crystal & space group & system & observed & functional & remark & computed minimum direct band gap [eV] \\
\hline
ordered Mg0.5Zn0.5O & P3m1 & +1.2% biaxial strain parallel to (0001) & Mg0.5Zn0.5O (alloy, P63mc): band gap = 4.5 eV (film) & GW (G₀W₀@PBE) & - & 3.324 \\
ordered Ge0.75Sn0.25 & P3m1 & - & - & PBE0 & doubtful: the step to a band edge, which was taken from another method's bands, may not hold here & 0.487 \\